DFT results

vdW-DF predicts that AuCoHf₂ (space group P2₁/m, No. 11) has a density of states within about 0.4 eV of the Fermi level of 0.613 states/eV per atom. MS1 predicts that Ga₅InFe₂Sc₈ (space group I4/mmm, No. 139) (remark: doubtful: it includes the strain energy of another functional's geometry) has a formation energy of -0.5 eV per atom. TM gives neutral antisite tellurium on the selenium sublattice (site 2 of 3) in Cd₆Se₅Te (space group Pmm2, No. 25) (24-atom supercell, elemental reference states) (remark: doubtful: it includes the strain energy of another functional's geometry) a formation energy of 0.4 eV. DFT (LDA) gives a neutral missing tellurium atom (next to 4 Sc) in Cu₂Sc₃CsTe₆ (space group C2/m, No. 12) (36 atoms/cell) (remark: doubtful: the moment doesn't fit the electron count, so bands are partly filled on this k-mesh) a net spin moment of the cell of 0.760 μB and a largest spin moment on one atom of 0.184 μB. DFT-r2SCAN predicts that neutral antisite aluminum on the lanthanum sublattice (7-fold site) in AlLa₂Si (space group Pmc2₁, No. 26) (32-atom supercell, elemental reference states) has a formation energy of 2.1 eV. DFT-HSE06 predicts that a neutral Ag-on-In antisite (next to 9 Ag and 3 In) in Ag5In4 (space group P-1) (36-atom cell, In-rich) (remark: doubtful: it includes the strain energy of another functional's geometry) has a formation energy of 0.0 eV. DFT-r2SCAN predicts that TiMgO₃ perovskite (space group Pnma, No. 62) has a volume of 10 Å³ per atom. When TiMgO3 (R-3) is measured, the volume is 10.25 Å³/atom (diffraction). r2SCAN-L predicts that InAl5Se5S (space group Cm) has a hole mass (harmonic mean over directions) of 0.513 m_e. vdW-DF-cx predicts that matlockite-type PbFI has a volume of 26 Å³ per atom. When PbFI (P4/nmm) is measured, the volume is 26.33 Å³/atom (293 K, diffraction). r2SCAN+SOC gives Ta₂Ti₃C₄ (space group C2/m, No. 12) a density of states within about 0.4 eV of the Fermi level of 0.309 states/eV per atom. PET-MAD-S 1.6 (machine-learned potential) predicts that Au substituting for Ti in TiS (space group P-6m2) (1 in 18) has a substitution energy of 4.1 eV. DFT-HSE06 predicts that InAgSe₂ (space group R3̄m, No. 166) has a density of states within about 0.4 eV of the Fermi level of 0.230 states/eV per atom. r2SCAN+D3(BJ)-ATM gives In substituting for Cd (site 2 of 2) in Cd2ZnSe3 (space group P3m1) (1 in 8) a substitution energy of 1.0 eV. DFT-r2SCAN predicts that CoYGe₂(1 0 0) (space group Cmcm, No. 63) (8.2 Å thick layer) has a surface energy of 1.4 J/m². DFT-r2SCAN gives W substituting for Mn in MnGa4 (space group R-3m) (1 in 6) a substitution energy of 0.6 eV. r2SCAN+D3(BJ) predicts that cadmium at the vanadium position in 1T-VSe₂ (space group P3̄m1, No. 164) (1 out of 9) (remark: doubtful) has a net spin moment of the cell of 7.834 μB. MS-PBEl predicts that a neutral missing oxygen atom (site 1 of 4) in NbNaO₃ (phase Q) (40 atoms/cell) (remark: doubtful: a label or description may not fit the structure that was computed) has a calculated widest gap near the Fermi level of 2.407 eV. In experiments on undoped NbNaO3 (orthorhombic, Pmc21), the optical gap is 3.52 eV (powder, diffuse reflectance Tauc plot). DFT-PBEsol gives SrAu2Ge2 (space group P4/nmm) a lowest optical phonon at the zone centre (negative if imaginary) of 32.29 cm⁻¹. PBE0 gives tin at the bismuth position in MoBi₂O₆ (space group P4₂/mnm, No. 136) (with 25% tin) a net spin moment of the cell of 1 μB and a largest spin moment on one atom of 0.561 μB. DFT-PBEsol predicts that Zn₃Cd₂S₂Te₃(112̄0) (space group R3m, No. 160) (6.3 Å thick layer) has an electron affinity of 3.8 eV. BLYP predicts that PtPd₃Ge₂(0 0 1) (space group C2/c, No. 15) (7.6 Å thick layer) has a work function of 4.2 eV. PET-OMat-S (machine-learned potential) gives Ag₃CdCa₄ (space group Im3̄m, No. 229) a bulk modulus of 34 GPa. WC gives MgGeSb₂(112̄0) (space group P3m1, No. 156) (6.6 Å thick layer) (remark: doubtful: it includes the strain energy of another functional's geometry) a surface energy of 0.3 J/m². PET-OMat-S (machine-learned potential) predicts that In₂FeSe₄(1 0 1) (space group I4̄2m, No. 121) (15.4 Å thick layer) has a surface energy of 0.3 J/m².